First-principles data

hexagonal Ge1 Ni1 Ta1 [P-62m, no. 189], neutral antisite tantalum on the nickel sublattice, 27-site supercell
functional: HSE06
density of electronic states g(E) within roughly 0.4 eV on either side of the Fermi level: 0.391 states/eV per atom

trigonal Cu1 La1 Mg1 P2(11-20) slab [P3m1, no. 156], 4.1 Å thick film
functional: GW (G₀W₀@r2SCAN)
calculated bandgap energy: 2.5 eV

orthorhombic Ge1 Mo1 Zr1 [Pnma, no. 62]
functional: r2SCAN+rVV10
formation energy from the elements: -0.7 eV/atom

tetragonal F5 K1 Na1 Nb1 O1 [P4/nmm, no. 129]
functional: r2SCAN
formation energy from the elements: -3.3 eV/atom

rhombohedral O6 Pb1 Sr2 Zr1 [R3, no. 146]
functional: PBEsol
remark: doubtful
hole effective mass (harmonic mean over directions): 1.822 m_0

hexagonal La1 O3 Y1 [P-6m2, no. 187], neutral lanthanum vacancy, 30-atom supercell, elemental reference states
functional: optB88-vdW
remark: doubtful: it includes the strain energy of another functional's geometry
E_form: 10.5 eV

trigonal Al1 Hf2 Mn8 Nb1 [P3m1, no. 156], neutral antisite aluminum on the hafnium sublattice (next to 3 Al, 12 Mn and 1 Nb), 36-site supercell
functional: r2SCAN
remark: doubtful
average outward displacement of the defect's nearest neighbors: -0.019 Å
largest displacement of a host atom: 0.114 Å

Na2ZnGeO4 [Pc]
functional: HSE06
calculated widest band gap in the vicinity of the Fermi level: 4.557 eV
calculated HOMO-LUMO gap: 4.557 eV

monoclinic ordered MoP0.75As1.25 [Cm, no. 8], arsenic-site germanium (site 3 of 5), sublattice concentration 1/15
functional: HSE06
density of electronic states g(E) within roughly 0.4 eV on either side of the Fermi level: 0.209 states/eV per atom

cubic Al2 C1 Mo3 [P4_132, no. 213]
functional: OFR2
remark: doubtful: it includes the strain energy of another functional's geometry
formation energy from the elements: -0.2 eV/atom

FeNi6 [Immm]
functional: EAM (force field)
bulk modulus B: 169 GPa

LiCu3TiTe4 [P-43m], Cd substituting for Li, 1 in 4
functional: LDA
calculated widest band gap in the vicinity of the Fermi level: 0.691 eV
calculated HOMO-LUMO gap: 0.172 eV
experiment: undoped LiCu3TiTe4 (P-43m): band gap 1.34 eV (powder, diffuse reflectance)